First-principles data

## MnCoSi (space group Pnma, no. 62)
LDA results
V/N: 10.9 A^3/atom
observed: volume = 12.27 Å³/atom (diffraction)

## Hf4CN3 (space group Pm-3m)
PET-OMAD-S (machine-learned potential) results
V/N: 11.6 A^3/atom

## Ir₃Pt (space group Pmmn, no. 59)
PET-OMAD-S (machine-learned potential) results
V/N: 14.3 A^3/atom

## Ca₈Bi₃SbO₂ (space group Amm2, no. 38)
r2SCAN results
V/N: 26.4 A^3/atom

## MnFeCo₂ (space group P4mm, no. 99)
PBEsol results
remark: doubtful
V/N: 10.2 A^3/atom

## RuCoNi (space group P2₁/m, no. 11)
PET-OMat-S (machine-learned potential) results
V/N: 11.8 A^3/atom

## ordered Sc₀.₅In₀.₅N (space group P4/mmm, no. 123)
PET-OMAD-S+D3(BJ) (machine-learned potential) results
V/N: 11.6 A^3/atom

## NbAs (space group I4₁md, no. 109)
PET-MAD-S 1.6+D3(BJ) (machine-learned potential) results
V/N: 17.3 A^3/atom
observed: volume = 17.39 Å³/atom (diffraction)

## ordered Cd₀.₂Zn₀.₈S₀.₈Se₀.₂ (space group Cm, no. 8)
PET-MAD-S 1.6 (machine-learned potential) results
V/N: 21.3 A^3/atom

## Ga4Te2SeS (space group Cm)
MACE-MPA-0+D3(BJ) (machine-learned potential) results
V/N: 26.4 A^3/atom

## Mg3ZnTe4 (space group Cmmm)
PBEsol results
V/N: 25.3 A^3/atom

## ordered BaZr₀.₅Ti₀.₅O₃ (space group P4/mmm, no. 123)
PBE results
V/N: 14.1 A^3/atom

## Ca₂AsH (space group P4/mmm, no. 123)
MACE-MPA-0 (machine-learned potential) results
V/N: 21.9 A^3/atom

## ordered InTe₀.₅S₀.₅ (space group P3m1, no. 156)
r²SCAN+D3(BJ)-ATM results
V/N: 31.2 A^3/atom

## MgSb₂O₆ (space group P4₂/mnm, no. 136)
r2SCAN results
V/N: 11.2 A^3/atom
observed: volume = 10.97 Å³/atom (diffraction)

## VAuZn₂ (space group P4/mmm, no. 123)
PET-OMAD-S (machine-learned potential) results
V/N: 14.3 A^3/atom